Computed values

PET-OMat-S (machine-learned potential) gives W$_{3}$Ru$_{2}$Ni (P4/mmm, No. 123) a volume per atom of 14.5 A^3/atom.

GGA-PBEsol gives Cr2Co3 (I4/mmm) (at 20 GPa) a volume per atom of 9.7 A^3/atom.

r²SCAN gives YRu$_{4}$Si$_{6}$ (I-42m, No. 121) (-1.5% uniaxial strain along [110]) a volume per atom of 16.0 A^3/atom.

Experiment gives PtCo (P4/mmm) a volume of 13.34 Å³/atom (diffraction). BEEF-vdW predicts that L11 PtCo has a volume per atom of 13.8 A^3/atom.

HSE predicts that NaIn2Br3 (Immm) (Imm2 order) has a volume per atom of 34.0 A^3/atom.

PET-OMat-S (machine-learned potential) predicts that Fe2Co2Pt4Ni5 (Cm) has a volume per atom of 12.7 A^3/atom.

r²SCAN predicts that RbMgCrCl$_{6}$ (P312, No. 149) (spins alternating (10-11) planes) has a volume per atom of 28.2 A^3/atom.

rev-vdW-DF2 gives Ti$_{2}$Pt$_{3}$S$_{5}$Se$_{5}$ (P3m1, No. 156) a volume per atom of 20.1 A^3/atom.

SevenNet-0 (machine-learned potential) gives MgZn$_{4}$STe$_{4}$ (I-4m2, No. 119) (+4.5% uniaxial strain along [110]) a volume per atom of 28.7 A^3/atom.

PET-OMat-S (machine-learned potential) predicts that B4P3As (P3m1) has a volume per atom of 12.3 A^3/atom.

r²SCAN gives Ag$_{4}$CuIn (F-43m, No. 216) a volume per atom of 18.8 A^3/atom.

Experiment gives MoB2 (P6/mmm) a volume of 8.27 Å³/atom (diffraction). r²SCAN gives AlB2-type MoB$_{2}$ a volume per atom of 8.8 A^3/atom.

GGA-PBEsol gives LiBa4Bi3O12 (Im-3m) (+2% uniaxial strain along [111]) a volume per atom of 15.4 A^3/atom.

r²SCAN gives Li$_{2}$HgSnS$_{2}$Se$_{2}$ (Fmm2, No. 42) a volume per atom of 24.5 A^3/atom.

Experiment gives GeI2 (P-6m2) a volume of 32.94 Å³/atom (diffraction). rev-vdW-DF2 gives GeI$_{2}$ (P6$_{3}$mc, No. 186) a volume per atom of 35.7 A^3/atom.

GGA-PBEsol predicts that CdSe$_{2}$ (Fm-3m, No. 225) has a volume per atom of 23.7 A^3/atom.

MACE-MPA-0 (machine-learned potential) gives Ta2RuPt (Cmmm) (remark: doubtful) a volume per atom of 16.2 A^3/atom.

r²SCAN predicts that LuCoGa5 (P4/mmm) (+1.6% uniaxial strain along [110]) has a volume per atom of 16.5 A^3/atom.

HSE06+D3 gives SeOH$_{2}$ (Pca2$_{1}$, No. 29) a volume per atom of 13.4 A^3/atom.

PET-OMat-S (machine-learned potential) predicts that Ca$_{3}$Ni$_{7}$SiGe (R-3m, No. 166) (R-3m order with 100% unlike pairs) has a volume per atom of 15.1 A^3/atom.

GGA-PBEsol gives Fe$_{5}$CoNi$_{4}$ (Cmmm, No. 65) a volume per atom of 10.8 A^3/atom.

TM predicts that Nb$_{5}$Mn (Cmmm, No. 65) has a volume per atom of 16.6 A^3/atom.

r²SCAN+D3(BJ) predicts that BaCuSeF (P4/nmm, No. 129) has a volume per atom of 20.1 A^3/atom.

r²SCAN predicts that Ba$_{3}$Mg$_{2}$Cu$_{2}$As$_{4}$ (P-3m1, No. 164) (-1% uniaxial strain along [11-20]) has a volume per atom of 25.8 A^3/atom.